Calculated properties

Q: What does GW (G0W0@PBE) give for CuPt-ordered InGaP2 [R3m] (-3.6% biaxial strain in the (10-10) plane)?
A: The computed smallest valence-to-conduction band gap at the same k-point is 1.168 eV.
In experiments on unstrained Ga0.5In0.5P (CuPt-ordered, R3m), the band gap is 1.85 eV (298 K, ordered alloy, smallest gap observed).

Task: estimate the r²SCANh result for the calcium titanium oxide CaTiO3 [Cmcm].
Answer: computed smallest valence-to-conduction band gap at the same k-point 3.384 eV
In experiments on CaTiO3 (orthorhombic perovskite, Pnma), the smallest direct gap is 3.5 eV (Gamma-Gamma, approximate).

Q: What does GGA-PBE give for the strontium niobium oxide SrNbO3 [I4/mcm]?
A: The D_calc is 5.686 g/cm3, the nearest-neighbor distance averaged over all atoms is 2.174 Å, the unit-cell parameter a is 5.726 Å, the c lattice constant is 8.141 Å and the average distance from the Nb site to its 6 nearest neighbors is 2.035 Å.

Task: estimate the GGA-PBE result for ordered In0.5Al0.5Sb [R3m] (under uniaxial strain of -3% in the [0001] direction, other dimensions fixed).
Answer: electron band mass 0.04 m_e

Q: What does r²SCAN give for the calcium aluminum gallium selenide CaAlGaSe4 [I-4]?
A: The hole eff. mass (directional harmonic avg.) is 0.863 m_e.

Q: What does PET-OMat-S (machine-learned potential) give for In2AlSb3 [I-4m2] (-0.5% biaxial strain in the (001) plane)?
A: The atomic volume is 34.1 Å³/atom.

Task: estimate the GGA-PBE result for ordered Al0.5In0.5CuO2 [P2/m].
Answer: average distance from the Al site to its 6 nearest neighbors 1.974 Å

Task: estimate the GGA-PBE result for ScCoSn intermetallic [Pnma].
Answer: total magnetic moment per atom 0.00 μB per atom

Q: What does GGA-PBEsol give for MoWN2 [P4/mmm]?
A: The atomic volume is 9.9 Å³/atom.

Q: What does GGA-PBEsol give for BaClI [F-43m]?
A: The D_calc is 4.199 g/cm3, the nearest-neighbor distance averaged over all atoms is 3.376 Å, the unit-cell parameter a is 7.797 Å and the average distance from the Ba site to its 8 nearest neighbors is 3.376 Å.
In experiments on BaClI (Pnma), the density is 4.6 g/cm³ (Eu-doped).

Task: estimate the PBE+D3(BJ) result for 1T-IrTe2 (+0.75% (11-20) biaxial strain).
Answer: computed band-gap energy 0.00 eV
In experiments on unstrained IrTe2 (C2/m), the band gap is 0 eV (a metal, no gap).

Q: What does r²SCAN give for Pb2SeSnTe2 [Imm2] (-0.8% (010) biaxial strain)?
A: The unit-cell parameter a is 4.455 Å, the unit-cell parameter b is 6.375 Å, the c lattice constant is 13.50 Å, the D_calc is 7.512 g/cm3, the nearest-neighbor distance averaged over all atoms is 3.097 Å and the shortest Sn–neighbor distance in the first coordination shell is 3.089 Å.